DFT results

crystal; symmetry; case; method; remark; result; observed
NiAs-type SnCu; -; (0001) biaxial strain, ε = +2%; DFT (PBEsol); -; average volume per atom 18.8 Å^3/atom; unstrained SnCu (P63/mmc): volume 19.33 Å³/atom (diffraction)
tin silicide SnSi2; I4_1/amd, #141; -; DFT (r2SCAN); -; average volume per atom 24.6 Å^3/atom; -
In3 N2 P1; P3m1, #156; -; hybrid DFT (HSE06); -; average DOS within approximately ±0.4 eV of the Fermi level 0.049 states/eV per atom; -
V2In intermetallic; I4/mmm, #139; (001) biaxial strain, ε = -2%; DFT (PBEsol); -; "average DOS within approximately ±0.2 eV of the Fermi level 0.671 states/eV per atom; average electron speed at the Fermi level 3.641 10⁵ m/s; total energy per atom referenced to zero strain 11.50 meV atom⁻¹; average in-plane normal stress (+ tensile, − compressive) -6.064 GPa"; -
LaCuZnGa2 intermetallic; I-4m2, #119; -; optB88-vdW; -; average DOS within approximately ±0.2 eV of the Fermi level 0.415 states/eV per atom; -
NbGa intermetallic; Cmcm, #63; -; PET-OMAD-S (machine-learned potential); -; ΔHf -0.37 eV atom⁻¹; -
WRu2Cu; P4/mmm; -; DFT (PBEsol); -; "elastic tensor component C13 233.5 GPa; elastic tensor component C33 295.6 GPa; elastic tensor component C44 158.4 GPa; direction-averaged ωp 6.521 eV; ħω_p,ab 7.093 eV; ωp ∥ c 5.193 eV"; -
Mg2STe; I-42d; at 3 GPa; DFT (PBEsol); -; average volume per atom 25.9 Å^3/atom; -
TiTaCo2Si2; Amm2; -; HISS+SOC; -; average DOS within approximately ±0.2 eV of the Fermi level 0.306 states/eV per atom; -
Pt8Pd3Au intermetallic; C2/m, #12; -; EAM (force field); -; "polycrystalline shear wave velocity 1.709 km/s; θD from elastic constants 233.2 K"; -
Ta4Cu3AgAl4; P2/m; -; EAM (force field); doubtful: it relaxed to a cell whose proportions differ from the given one's by over 8%; "highest phonon frequency at q = 0 for the cell used in the calculation 436.6 1/cm; formation energy referenced to the Imma phases of TaCuAl and TaAgAl 7.470 meV atom⁻¹"; -
S1 Se2 Sr3; P-3m1, #164; at 0.5 GPa; r2SCAN+D3(BJ); without LO-TO splitting; ω_max(Γ) 243 1/cm; -
MgZnSn2Se3Te; Cm; -; DFT (r2SCAN); doubtful; "mean clamped-ion dielectric constant 11.03; polarization-averaged long-wavelength refractive index 3.321"; -
Cd3 Mg2 S3 Se2; R3m, #160; (0001) biaxial strain, ε = +1.5%; DFT (PBEsol); -; average volume per atom 25.6 Å^3/atom; -
MgTaAu2; Pmmm; -; PET-MAD-S 1.6 (machine-learned potential); -; "VRH shear modulus G 53.34 GPa; isotropic Young's modulus in the Voigt–Reuss–Hill (VRH) scheme 140.2 GPa; Hill-averaged Poisson ratio 0.315; longitudinal wave velocity of the polycrystalline aggregate 3.695 km/s; polycrystalline shear wave velocity 1.921 km/s; θD from elastic constants 247.9 K"; -
Cs2KLuCl6; Fm-3m; -; r2SCAN0; -; calculated energy band gap 7.69 eV; -
NbZnCu4; F-43m; -; MS1; -; average volume per atom 12.8 Å^3/atom; -
MAX-phase Nb2GaC; -; (10-10) biaxial strain, ε = +1.6%; GAM; -; average volume per atom 14.6 Å^3/atom; -
Cl1 I2 Rb3; Cmcm, #63; -; DFT (r2SCAN); -; average volume per atom 45.6 Å^3/atom; -
yttrium rhodium hydride YRhH6; R-3m, #166; -; DFT (PBEsol); -; average volume per atom 7.9 Å^3/atom; -
Pb3 Se2 Te2 Zn1; R3m, #160; -; GFN1-xTB (tight binding); without LO-TO splitting; ω_max(Γ) 179 1/cm; -
potassium rubidium gold antimonide K3RbAu2Sb2; Pm, #6; -; MACE-MPA-0 (machine-learned potential); -; bulk modulus B0 20 GPa; -
potassium sodium bismuth oxide KNa2BiO4; I-42m, #121; -; DFT (PBEsol); -; "hole effective mass (harmonic mean over directions) 1.399 m₀; VRH shear modulus G 13.29 GPa; isotropic Young's modulus in the Voigt–Reuss–Hill (VRH) scheme 35.37 GPa; elastic tensor component C11 88.56 GPa; elastic tensor component C12 25.39 GPa"; -
antiperovskite Gd3AlC; -; -; DFT (r2SCAN); -; net spin moment 4.25 μB per atom; -